Computed values

compound  space group  system  experiment  functional  result
simple cubic elemental bismuth  -  -  -  PBEsol  elastic constant C44 4.62 GPa
4H-Ge  P63/mmc  -  Ge (Fd-3m): Poisson's ratio 0.207 (isotropic average of measured elastic constants), longitudinal speed of sound 5400 m/s, or 5.4 km/s; Ge (cubic, Fd-3m): transverse speed of sound 3.2 km/s; Ge (diamond, Fd-3m): Knoop hardness 7.85 GPa (298 K); Ge (phase not stated): Debye temperature 366 K (1 to 4 K, calorimetric)  PBE  elastic constant C44 37.00 GPa; Poisson's ratio (Hill average) 0.214; Vickers hardness (empirical estimate) 6.427 GPa; longitudinal speed of sound in a polycrystal 4.822 km/s; transverse speed of sound in a polycrystal 2.909 km/s; elastic Debye temperature 332.1 K
Sr3HfTi2O9  P-3m1  -  -  MACE-MPA-0 (machine-learned potential)  elastic constant C44 105.4 GPa; Poisson's ratio (Hill average) 0.249; longitudinal speed of sound in a polycrystal 7.178 km/s; transverse speed of sound in a polycrystal 4.149 km/s; elastic Debye temperature 584.8 K
Cu  Fm-3m  -  C44 75.8 GPa (fcc, single crystal, listed beside 0 K calculations), Poisson's ratio 0.35 (annealed), longitudinal speed of sound 4759 m/s (fcc, bulk waves), transverse speed of sound 2320 m/s (A1 (fcc)), Debye temperature 344 K (fcc)  PBE  elastic constant C44 78.28 GPa; Poisson's ratio (Hill average) 0.338; longitudinal speed of sound in a polycrystal 4.845 km/s; transverse speed of sound in a polycrystal 2.395 km/s; elastic Debye temperature 349.9 K
TiIn3O6  R3  -  -  SevenNet-l3i5 (machine-learned potential)  elastic constant C44 47.15 GPa
Hf2N2S  P63/mmc  -  -  PET-OMAD-S (machine-learned potential)  elastic constant C44 77.21 GPa; Poisson's ratio (Hill average) 0.310; longitudinal speed of sound in a polycrystal 5.263 km/s; transverse speed of sound in a polycrystal 2.760 km/s; elastic Debye temperature 382.3 K
magnesium cobalt oxide MgCoO3  R-3  -  -  r2SCAN+rVV10  elastic constant C44 93.03 GPa; largest spin moment on one atom 0.678 μB; Poisson's ratio (Hill average) 0.288; longitudinal speed of sound in a polycrystal 8.271 km/s; transverse speed of sound in a polycrystal 4.512 km/s; elastic Debye temperature 714.3 K
indium gallium aluminum selenide In2GaAlSe6  P-6m2  -  -  SevenNet-l3i5 (machine-learned potential)  elastic constant C44 22.79 GPa
CoPtCu2 intermetallic  P4mm  -  -  EAM (force field)  elastic constant C44 83.80 GPa; Poisson's ratio (Hill average) 0.348; longitudinal speed of sound in a polycrystal 4.083 km/s; transverse speed of sound in a polycrystal 1.974 km/s; elastic Debye temperature 287.4 K
palladium  -  -  C44 71.73 GPa (single crystal, 300 K)  LAK  elastic constant C44 45.76 GPa
ScNiZn2  Fm-3m  -  -  PBEsol  elastic constant C44 69.48 GPa; Poisson's ratio (Hill average) 0.390
zirconium mononitride  Fm-3m  on the lattice of InN  unstrained ZrN (B1, Fm-3m): Debye temperature 515 K (calorimetric, computed per mole of metal atoms, not per mole of all atoms, low-temperature specific heat); unstrained ZrN (Fm-3m): Poisson's ratio 0.22 (sound velocity); unstrained ZrN (rock salt, Fm-3m): C44 138 GPa  r2SCAN  elastic constant C44 122.9 GPa; Poisson's ratio (Hill average) 0.232; longitudinal speed of sound in a polycrystal 7.657 km/s; transverse speed of sound in a polycrystal 4.526 km/s; elastic Debye temperature 641.3 K
GeSi2C3  P3m1  -  -  MACE-MPA-0 (machine-learned potential)  elastic constant C44 118.9 GPa
cubic perovskite potassium lead tribromide  -  -  -  r2SCAN  elastic constant C44 3.49 GPa; Poisson's ratio (Hill average) 0.329
WTaCSi  R3m  -  -  MACE-MPA-0 (machine-learned potential)  elastic constant C44 39.68 GPa; Poisson's ratio (Hill average) 0.350; longitudinal speed of sound in a polycrystal 4.379 km/s; transverse speed of sound in a polycrystal 2.105 km/s; elastic Debye temperature 296.9 K
Zn2HfGeO6  R3  -  -  SevenNet-l3i5+D3(BJ) (machine-learned potential)  elastic constant C44 84.63 GPa; Poisson's ratio (Hill average) 0.313; longitudinal speed of sound in a polycrystal 6.469 km/s; transverse speed of sound in a polycrystal 3.376 km/s; elastic Debye temperature 510.7 K
delafossite CuAlO2  R-3m  -  -  SevenNet-0 (machine-learned potential)  elastic constant C44 32.92 GPa; Poisson's ratio (Hill average) 0.312; longitudinal speed of sound in a polycrystal 7.194 km/s; transverse speed of sound in a polycrystal 3.759 km/s; elastic Debye temperature 576.8 K
In5P4As  R3m  -  -  PBE  elastic constant C44 26.18 GPa
Sn4C3Ge  P-4m2  -  -  PET-OMAD-S (machine-learned potential)  elastic constant C44 63.27 GPa; Poisson's ratio (Hill average) 0.290; Vickers hardness (empirical estimate) 7.314 GPa; longitudinal speed of sound in a polycrystal 5.012 km/s; transverse speed of sound in a polycrystal 2.724 km/s; elastic Debye temperature 341.8 K
NbSiC2  P3m1  -  -  SevenNet-0 (machine-learned potential)  elastic constant C44 51.74 GPa; Poisson's ratio (Hill average) 0.360; longitudinal speed of sound in a polycrystal 7.719 km/s; transverse speed of sound in a polycrystal 3.607 km/s; elastic Debye temperature 524.4 K
Fe3Co3Ni4 intermetallic  P4mm  -  -  MACE-MPA-0 (machine-learned potential)  elastic constant C44 128.8 GPa
wurtzite mercuric sulfide  -  -  HgS (cinnabar, P3121): longitudinal speed of sound 2.4 km/s, transverse speed of sound 1.27 km/s; HgS (phase not stated): Debye temperature 152 K (calorimetric, extrapolated to 0 K)  PET-MAD-S 1.6 (machine-learned potential)  elastic constant C44 10.44 GPa; Poisson's ratio (Hill average) 0.390; longitudinal speed of sound in a polycrystal 3.104 km/s; transverse speed of sound in a polycrystal 1.318 km/s; elastic Debye temperature 149.4 K
tetragonal PbTiO3  P4mm  -  C44 65 GPa (perovskite, 300 K, Brillouin scattering), Debye temperature 337 K (polycrystal, calorimetric, specific heat)  PBEsol  elastic constant C44 56.54 GPa; transverse speed of sound in a polycrystal 2.418 km/s; elastic Debye temperature 343.9 K
CsCl-type ZnLa  Pm-3m  -  -  PBEsol  elastic constant C44 39.66 GPa; Poisson's ratio (Hill average) 0.282; longitudinal speed of sound in a polycrystal 3.621 km/s; transverse speed of sound in a polycrystal 1.994 km/s; elastic Debye temperature 225.9 K
HgZn2O3  P3m1  -  -  MACE-MPA-0 (machine-learned potential)  elastic constant C44 16.72 GPa; Poisson's ratio (Hill average) 0.387; longitudinal speed of sound in a polycrystal 4.329 km/s; transverse speed of sound in a polycrystal 1.862 km/s; elastic Debye temperature 258.8 K
copper aluminum silicide Cu4AlSi  P-6m2  -  -  SevenNet-0 (machine-learned potential)  elastic constant C44 1.02 GPa
indium gallium phosphide In3Ga2P5  R3m  -  -  SevenNet-0 (machine-learned potential)  elastic constant C44 24.49 GPa
Bi2O2Te  I4/mmm  -  -  PET-MAD-S 1.6 (machine-learned potential)  elastic constant C44 23.91 GPa
cubic tantalum monocarbide  -  -  C44 153 GPa (B1, single crystal, ultrasonics), plasma energy 7.9 eV (fit to optical phase data), Poisson's ratio 0.24 (298 K)  PBEsol  elastic constant C44 180.6 GPa; Drude plasma energy (mean over directions) 8.277 eV; resistivity times mean free path, ρλ (mean over directions) 6.972 10⁻¹⁶ Ω m²; Poisson's ratio (Hill average) 0.232; longitudinal speed of sound in a polycrystal 6.663 km/s; transverse speed of sound in a polycrystal 3.937 km/s
Al2NP  R-3m  -  -  MACE-MPA-0 (machine-learned potential)  elastic constant C44 72.90 GPa; Poisson's ratio (Hill average) 0.361; longitudinal speed of sound in a polycrystal 6.842 km/s; transverse speed of sound in a polycrystal 3.192 km/s; elastic Debye temperature 469.5 K
Al2PAs  R3m  -  -  GFN1-xTB (tight binding)  elastic constant C44 29.41 GPa; Poisson's ratio (Hill average) 0.290; Vickers hardness (empirical estimate) 5.070 GPa; longitudinal speed of sound in a polycrystal 6.056 km/s; transverse speed of sound in a polycrystal 3.294 km/s; elastic Debye temperature 393.8 K
magnesium gallium phosphide MgGa2P2  P63/mmc  -  -  PET-OMAD-S (machine-learned potential)  elastic constant C44 33.47 GPa; Poisson's ratio (Hill average) 0.256; longitudinal speed of sound in a polycrystal 5.611 km/s; transverse speed of sound in a polycrystal 3.215 km/s; elastic Debye temperature 398.3 K